First-principles data

Calculations on a neutral As vacancy (V<sub>As</sub>) in ordered InP<sub>0.5</sub>As<sub>0.5</sub> [P-4m2] (supercell of 32 atoms) with r2SCANh (remark: doubtful: the step to a band edge, which was taken from another method's bands, may not hold here) yield a computed widest band gap in the vicinity of the Fermi level of 0.259 eV and a computed energy gap between occupied and unoccupied states of 0.032 eV.
With HSE06@PBE, we obtain for the (110) surface of zinc-blende CdTe [F-43m] (6.9 Å film) an electron affinity (EA) of 3.40 eV. In the lab, CdTe (F-43m) shows an electron affinity of 4.28 eV.
Calculations on a sheet of SiTe<sub>2</sub> with PBE yield a WF of 4.83 eV.
With PBE, we obtain for a neutral Ba vacancy (V<sub>Ba</sub>) in cubic perovskite BaLiF<sub>3</sub> (supercell of 40 atoms) a M<sub>tot</sub> per cell of 2 μ_B and a maximum local spin moment of 0.080 μ_B.
With LDA, we obtain for a neutral S vacancy in CoNi2S4 [I41/amd] (28-atom cell, from the pure elements) (remark: doubtful: it includes the strain energy of another functional's geometry) a formation energy E<sub>f</sub> of 2.89 eV.
Calculations on fcc Cu with LDA (VWN) yield a computed band gap E<sub>g</sub> of 0.00 eV. Measurements on it find a band gap of 0 eV (a metal, no gap).
Calculations on Zn<sub>2</sub>Cs<sub>2</sub>B<sub>2</sub>As<sub>3</sub>PO<sub>16</sub> [P1] with MACE-MPA-0 (machine-learned potential) yield a Voigt–Reuss–Hill shear modulus of 13.61 GPa, a Young's modulus E in the Hill approximation of 34.39 GPa, a largest normal-mode wavenumber at the simulation cell's Brillouin-zone center of 1084 cm⁻¹, a formation energy referenced to the P-1 phases of CsZnBP<sub>2</sub>O<sub>8</sub> and CsZnBAs<sub>2</sub>O<sub>8</sub> of 1.431 meV atom⁻¹, a Poisson's ratio ν<sub>H</sub> in the Hill approximation of 0.264 and a longitudinal wave speed c<sub>L</sub> in a polycrystal of 3.409 km/s.
Calculations on Ti substituting for Zr in ZrN [P63/mmc] (1 in 18) with optB88-vdW yield a mean density of states in a window of roughly ±0.4 eV centred on E<sub>F</sub> of 0.288 states/eV per atom.
Calculations on a neutral S-on-Se antisite (next to 3 Be and 1 Cd) in BeCd3S2Se2 [P3m1] (32-atom cell) with PBE0@PBE yield a computed widest band gap in the vicinity of the Fermi level of 2.465 eV and a computed energy gap between occupied and unoccupied states of 2.465 eV.
Calculations on Sn<sub>2</sub>K<sub>2</sub>CTe [P3m1] with PBEsol yield a C<sub>33</sub> of 56.72 GPa and a C<sub>44</sub> of 12.52 GPa.
Calculations on Mo2GeSi3 [Amm2] with PBEsol yield a lattice constant a of 4.547 Å, a lattice constant b of 4.550 Å, a lattice constant c of 7.907 Å, a crystal density of 7.081 g/cm3, a mean nearest-neighbour (NN) spacing of 2.597 Å and a shortest interatomic distance of 2.577 Å.
Calculations on chalcopyrite BeSiAs2 [I-42d] with r²SCAN yield a volume per atom of 19.0 Å³ per atom.